Simulation summary

calcite-type scandium borate in #167, at 6 GPa by PBE0 => theoretical band gap 7.1 eV
RuCoSi4 in R-3m, at 16 GPa by LDA => theoretical band gap 0.0 eV
cubic O6Pb2SnZr in #225 by WC => theoretical band gap 2.4 eV
trigonal Ge2Pb3Si in #156 by AM05 => theoretical band gap 0.0 eV
Ga3PAs2 in Cm by PBE+D3(BJ) => theoretical band gap 0.9 eV
HfO2 in P42/nmc by HSE06@PBE => theoretical band gap 6.5 eV; vs lab value: HfO2 (phase not stated): band gap = 5.8 eV (approximate value)
rhombohedral CoMgO2 in #166, at 8 GPa by r2SCAN => theoretical band gap 0.6 eV
Au7Cu in C2/m, +3% biaxial strain in the (100) plane by PBEsol => theoretical band gap 0.0 eV
Zn2Cd4SeTe5 in Pmm2, +0.8% biaxial strain in the (010) plane by revPBE+D3 => theoretical band gap 0.7 eV
orthorhombic GeHf2PdPtSi in #25 by GLLB-SC => theoretical band gap 0.8 eV
Bi2S3 in R-3 by B3LYP => theoretical band gap 1.8 eV; vs lab value: Bi2S3 (orthorhombic, Pnma): band gap = 1.3 eV
Al3P2As in P3m1, +2.25% shear strain between [11-20] and [1-100] by HSE06@PBE => theoretical band gap 1.9 eV